{"formula": "Ni4FeRu3", "sg": "R-3m", "xc": "GGA-PBE", "volume per atom [Å^3/atom]": 12.3}
{"formula": "ordered In0.8Al0.2As", "sg": "I-4m2", "case": "-2.4% [100] uniaxial strain", "xc": "GGA-PBEsol", "volume per atom [Å^3/atom]": 26.8}
{"formula": "Ge3C", "sg": "Pmn2_1", "xc": "GGA-PBEsol", "volume per atom [Å^3/atom]": 16.9}
{"formula": "ordered Al0.5In0.5N", "sg": "C2/m", "xc": "GGA-PBE", "volume per atom [Å^3/atom]": 11.0}
{"formula": "HfZrVN3", "sg": "Imm2", "xc": "MACE-MPA-0 (machine-learned potential)", "volume per atom [Å^3/atom]": 11.2}
{"formula": "zinc-blende BeS", "sg": "F-43m", "xc": "PBEsol+D3(BJ)-ATM", "volume per atom [Å^3/atom]": 13.8}
{"formula": "ordered Hf0.25Zr0.75O2", "sg": "P-4m2", "case": "-2% [110] uniaxial strain", "xc": "GGA-PBEsol", "volume per atom [Å^3/atom]": 10.9}
{"formula": "CdZn5O6", "sg": "Cm", "case": "(010) biaxial strain, ε = -3%", "xc": "CHGNet 0.3.0+D3(BJ) (machine-learned potential)", "volume per atom [Å^3/atom]": 12.5}
{"formula": "InGa2As2Sb", "sg": "P3m1", "xc": "r²SCAN", "volume per atom [Å^3/atom]": 26.8}
{"formula": "cubic BaNbO3", "xc": "LDA", "volume per atom [Å^3/atom]": 13.6, "expt.": "volume 13.18 Å³/atom (diffraction)"}
{"formula": "ThV2H2", "sg": "P6/mmm", "xc": "PET-OMat-S (machine-learned potential)", "volume per atom [Å^3/atom]": 13.0}
{"formula": "NaLiCu2O4", "sg": "P-1", "case": "+1% biaxial strain in the (010) plane", "xc": "MACE-MPA-0 (machine-learned potential)", "volume per atom [Å^3/atom]": 11.2}
{"formula": "ordered Rb0.5Li0.5F", "sg": "C2/c", "case": "+1.6% [100] uniaxial strain", "xc": "GGA-PBEsol", "volume per atom [Å^3/atom]": 15.7, "expt.": "unstrained Rb0.5Li0.5F (C2/c): volume 15.92 Å³/atom (diffraction)"}
{"formula": "ordered MgSn0.5Si0.5O3", "sg": "R3", "xc": "r²SCAN", "volume per atom [Å^3/atom]": 9.9}
{"formula": "Ga2AlP3", "sg": "P3m1", "case": "(0001) biaxial strain, ε = -1%", "xc": "r²SCAN", "volume per atom [Å^3/atom]": 20.3}
{"formula": "B2NP", "sg": "P-6m2", "case": "at 1.5 GPa", "xc": "LDA", "volume per atom [Å^3/atom]": 12.2}